Simulation summary

[G0W0@HSE06] CrInO3 (R3c), start: HSE06: band gap by G0W0 from HSE06 = 3.80 eV, least direct gap within one spin by G0W0 from HSE06 = 4.07 eV, splitting of the conduction edge between the spins by G0W0 from HSE06 = 0.07 eV, splitting of the valence edge between the spins by G0W0 from HSE06 = 1.40 eV
[r2SCAN meta-GGA] CaTc2 (P63/mmc): energy of formation = 0.23 eV per atom
[r2SCAN meta-GGA] CrB2 (R-3m), no spin: bulk modulus = 298 GPa [measured: CrB2 (P6/mmm): bulk modulus = 240.2 GPa (single crystal, 300 K, rectangular parallelepiped resonance)]
[r2SCAN meta-GGA] Mn2GeO5 (C2/c): largest atomic moment = 3.24 μB, magnetisation = 0.00 T, lead of parallel spins over the best other order = -52 meV per magnetic atom
[r²SCAN+U] CrFe2F6 (P2): largest atomic moment = 3.48 μB, magnetisation = 0.00 T, lead of parallel spins over the best other order = -16 meV per magnetic atom
[DFT (PBEsol)] VO2 (Pca21): width W of the frontier d bands = 2.19 eV, strongest hopping in the frontier d bands = 0.329 eV, spread of the frontier d orbitals' levels = 0.47 eV
[r²SCAN+rVV10] GdAgTe2 (P3m1): energy of formation = -1.03 eV per atom
[HSE06 hybrid DFT] CdNaF3 (R3c): theoretical band gap = 5.59 eV
[HSE06 hybrid DFT] MnLi2TeSe (I212121): theoretical least direct gap = 2.79 eV
[r2SCAN meta-GGA] CaB2H8 (C2): theoretical least direct gap = 5.98 eV
[r2SCAN meta-GGA] K2S2 (P-62m): electronic permittivity by r2SCAN = 3.01
[r²SCAN+U+rVV10] Mo2MnO4 (I41/amd): volume = 12.4 Å³ per atom
[r2SCAN meta-GGA] BaAg3P2O8 (P-1): volume = 13.7 Å³ per atom
[r2SCAN meta-GGA] FeMn2Nb3B4 (Pmmn): energy of formation = -0.56 eV per atom
[HSE06 hybrid DFT] K2SrC2O6 (R-3m): theoretical least direct gap = 5.79 eV
[r²SCAN+U] V5O8 (C2/m): density = 4.60 g/cm³, energy above competing phases = 73 meV/atom
[r2SCAN meta-GGA] SnGe8Si (I-4): energy of formation = 0.02 eV per atom
[r²SCAN+rVV10] MnHfSb2 (P-3m1): density = 8.60 g/cm³, energy above competing phases = -3 meV/atom, cohesive energy = 4.38 eV/atom, states at Fermi level = 0.38 per eV per atom
[r2SCAN meta-GGA] CoFe2Se4 (Pban): theoretical least direct gap = 0.54 eV
[r²SCAN+rVV10] KCuSe (P63/mmc): density = 4.27 g/cm³, energy above competing phases = 11 meV/atom, cohesive energy = 3.39 eV/atom
[r2SCAN meta-GGA] MnCaN (P42/mmc): volume = 16.2 Å³ per atom
[r²SCAN+rVV10] SbN (Pmn21): energy of formation = 0.30 eV per atom
[r²SCAN+rVV10] CuK2P2O7 (P-421m): largest atomic moment = 0.69 μB, magnetisation = 0.00 T, lead of parallel spins over the best other order = -12 meV per magnetic atom
[r²SCANh] KAs3O4Cl2 (P1): theoretical least direct gap = 4.74 eV, density = 3.08 g/cm³